Simulation summary

* S2 Se3 Sn3 Te1 (Cm): PBE+D3(BJ) a-axis length 13.89 Å, b lattice parameter 3.835 Å, cell parameter along the c axis 8.966 Å, volumetric mass density 5.622 g cm⁻³, mean nearest-neighbour (NN) spacing 2.676 Å, conventional unit cell angle β 103.9 degrees
* N2 W1 (P-6m2): GGA-PBEsol a-axis length 2.896 Å, cell parameter along the c axis 3.889 Å, volumetric mass density 12.45 g cm⁻³, mean nearest-neighbour (NN) spacing 1.634 Å, mean N NN distance 1.410 Å [experiment: N2 W1 (phase not stated): density = 7.7 g/cm³ (298 K)]
* Al2 N5 Sc2 Y1 (R3m), hafnium substituting for scandium (site 2 of 2), 1-in-8 replacement: r²SCAN a-axis length 3.120 Å, cell parameter along the c axis 38.32 Å, ⟨d⟩ from the doped site to its 6 NNs 2.199 Å, per-atom volume change ΔV/V0 -0.180 %
* In2 P1 Sb1 (P3m1), tellurium substituting for antimony, 1-in-9 replacement: GGA-PBE a-axis length 4.459 Å, cell parameter along the c axis 7.308 Å, ⟨d⟩ from the doped site to its 4 NNs 2.926 Å, per-atom volume change ΔV/V0 0.827 %
* As2 Ga3 P1 (P3m1): GGA-PBEsol a-axis length 3.949 Å, cell parameter along the c axis 9.672 Å, volumetric mass density 4.957 g cm⁻³, mean nearest-neighbour (NN) spacing 2.400 Å, shortest nearest-neighbor distance 2.358 Å
* C1 N2 Ta3 (P-6m2): GGA-PBE a-axis length 2.986 Å, cell parameter along the c axis 8.660 Å
* B1 F4 In1 (Pnma): r²SCAN a-axis length 9.011 Å, b lattice parameter 5.593 Å, cell parameter along the c axis 7.235 Å [experiment: a = 9.173, b = 5.727, c = 7.349 Å (diffraction, on the paper's own axes)]
* cubic Ag2O (Pn-3m), fluorine substituting for oxygen, 1-in-8 replacement: r²SCAN a-axis length 4.802 Å, ⟨d⟩ from the doped site to its 4 NNs 2.213 Å, per-atom volume change ΔV/V0 3.063 %
* InF3 (R-3c): r²SCAN a-axis length 5.248 Å, cell parameter along the c axis 14.70 Å [experiment: a = 5.41, c = 14.377 Å (diffraction)]
* TaS2, Nb substituting for Ta in a sheet, under +4% of biaxial strain in its plane, 1 in 12: GGA-PBE a-axis length 3.475 Å, vertical height h between the lowest and highest atoms 3.080 Å, ⟨d⟩ from the doped site to its 6 NNs 2.529 Å, change in the in-plane area per atom 0.000 %
* Al1 In2 N5 Sc2 (Imm2): GGA-PBE a-axis length 3.192 Å, b lattice parameter 4.556 Å, cell parameter along the c axis 15.95 Å, volumetric mass density 5.964 g cm⁻³, mean nearest-neighbour (NN) spacing 2.206 Å, shortest nearest-neighbor distance 2.131 Å
* AgBiS (Pnma), Te substituting for S, 1 in 8: GGA-PBE a-axis length 12.63 Å, b lattice parameter 4.431 Å, cell parameter along the c axis 6.432 Å, ⟨d⟩ from the doped site to its 4 NNs 2.814 Å, per-atom volume change ΔV/V0 2.519 %